DFT results

| crystal | symmetry | case | functional | remark | result | observed |
|---|---|---|---|---|---|---|
| AgSeO3 | P2_1/m | under biaxial strain of +4.5% in the (001) plane | DFT (r2SCAN) | without LO-TO splitting | highest Γ-point phonon frequency 848 cm⁻¹ | - |
| BeCdZn2S4 | Cm | - | DFT (r2SCAN) | - | direction-averaged hole mass m_h (harmonic mean) 0.504 mₑ | - |
| SrMgAg5 | I-4m2 | uniaxial strain ∥ [001]: +1.5% | DFT (r2SCAN) | - | cell volume per atom 20.8 Å^3/atom | - |
| ordered CdSe0.8Te0.2 | R3m | - | hybrid DFT (HSE06) | - | theoretical smallest valence-to-conduction band gap at the same k-point 0.873 eV | CdSe0.8Te0.2 (alloy, P63mc): band gap 1.56 eV (film, optical absorption) |
| CsHgF | P4/nmm | - | PBEsol+D3 | - | cell volume per atom 25.1 Å^3/atom | - |
| ZrSn2S2Se4 | P3m1 | - | r²SCAN+D3(BJ) | - | a-axis length 3.764 angstrom; cell length c 18.34 angstrom; ρ_calc 5.229 g/cm^3; average nearest-neighbor distance 2.647 angstrom | - |
| ordered CsK0.5Rb0.5AuP | Pm | - | DFT (r2SCAN) | - | heat of formation -0.58 eV per atom | - |
| Ta3V2W | Cmmm | - | PBEsol+DMFT | - | largest lasting magnetic moment of any d shell in the paramagnetic regime 0.515 μ_B; instantaneous d-shell moment (maximum over sites) 1.927 μ_B; quasi-particle mass in units of the bare band mass 1.281 | - |
| ZnO | I4/m | - | vdW-DF2 | - | theoretical E_g 1.21 eV | ZnO (phase not stated): band gap 3.2 eV (near room temperature) |
| ordered Rb0.5Cs0.25K0.25AgS | C2/m | under biaxial strain of -1% in the (100) plane | DFT (PBEsol) | - | softest optical mode frequency at q = 0 (negative if unstable) 44.73 cm⁻¹ | - |
| Sc6Ir3NiPd2 | Cmmm | - | PET-OMat-S (machine-learned potential) | - | heat of formation -0.90 eV per atom | - |
| HfTiVN3 | P3m1 | under biaxial strain of +0.8% in the (0001) plane | DFT (r2SCAN) | without LO-TO splitting | highest Γ-point phonon frequency 571 cm⁻¹ | - |
| ZnAlGaSe4 | I-4 | - | DFT (PBEsol) | - | aggregate shear-wave velocity V_S 2.312 km/s; Debye temperature (elastic) 266.5 K | - |
| In2B2NSb3 | P3m1 | - | DFT (PBEsol) | - | heat of formation 0.30 eV per atom | - |
| LaYSbN2 | I4mm | - | vdW-DF2 | - | heat of formation -0.91 eV per atom | - |
| TiZr2Pt | Ama2 | - | DFT (PBEsol) | without LO-TO splitting | highest Γ-point phonon frequency 271 cm⁻¹ | - |
| SrCuGe3 | I4mm | - | PET-OMat-S (machine-learned potential) | - | softest optical mode frequency at q = 0 (negative if unstable) 89.64 cm⁻¹ | - |
| Y3SbTe2 | P-3m1 | - | optB86b-vdW | - | electronic density of states near the Fermi level (within about 0.2 eV) 0.498 states/eV per atom | - |
| ordered Mg0.5Zn0.5O | P4/nmm | pressure: 1.5 GPa | revPBE0 | - | theoretical smallest valence-to-conduction band gap at the same k-point 5.586 eV | Mg0.5Zn0.5O (alloy, P63mc): band gap 4.5 eV (film) |
| Na2YGaS4 | I-4 | - | r²SCAN+D3(BJ) | doubtful: it relaxed to a cell whose proportions differ from the given one's by over 8% | cell volume per atom 24.8 Å^3/atom | - |
| Ag2HgGeTe4 | I-4 | under biaxial strain of +1.5% in the (001) plane | DFT (PBEsol) | - | softest optical mode frequency at q = 0 (negative if unstable) 22.75 cm⁻¹ | - |
| GeSc4STe6 | P-3m1 | - | r²SCAN+rVV10 | without LO-TO splitting | highest Γ-point phonon frequency 277 cm⁻¹ | - |
| Ca2SnSe2S | Imm2 | - | DFT (r2SCAN) | - | heat of formation -1.69 eV per atom | - |
| Rh4As4SO3 | Cm | - | DFT (r2SCAN) | - | conduction-band effective mass 0.70 mₑ | - |
| FeSi2 | Fm-3m | under biaxial strain of +3.6% in the (001) plane | WC | - | cell volume per atom 13.2 Å^3/atom | unstrained FeSi2 (P4/mmm): volume 12.47 Å³/atom (diffraction) |
| Zn3SeTe2 | I-4m2 | - | DFT (PBEsol) | without LO-TO splitting | highest Γ-point phonon frequency 207 cm⁻¹ | - |
| Na4H2O2BrCl | Pm | - | DFT (PBEsol) | - | low-frequency dielectric constant 7.3 | - |
| Ga5Al2P3Sb4 | R3m | under biaxial strain of -3% in the (0001) plane | DFT (r2SCAN) | - | softest optical mode frequency at q = 0 (negative if unstable) 30.47 cm⁻¹ | - |
| MoV2TaC4 | R3m | - | hybrid DFT (HSE06) | - | heat of formation -0.39 eV per atom | - |
| chalcopyrite ZnGeP2 | I-42d | under biaxial strain of -1.5% in the (001) plane | DD-RSH-CAM | - | theoretical smallest valence-to-conduction band gap at the same k-point 2.109 eV | unstrained ZnGeP2 (chalcopyrite, I-42d): smallest direct gap 2.34 eV (298 K, at Gamma) |
| δ-AuSn | P6_3/mmc | uniaxial strain ∥ [0001]: -0.5% | DFT (r2SCAN) | - | softest optical mode frequency at q = 0 (negative if unstable) 48.18 cm⁻¹ | - |
| ordered In0.8Ga0.2Sb | Imm2 | under biaxial strain of +1.2% in the (001) plane | DFT (LDA) | - | cell volume per atom 32.9 Å^3/atom | - |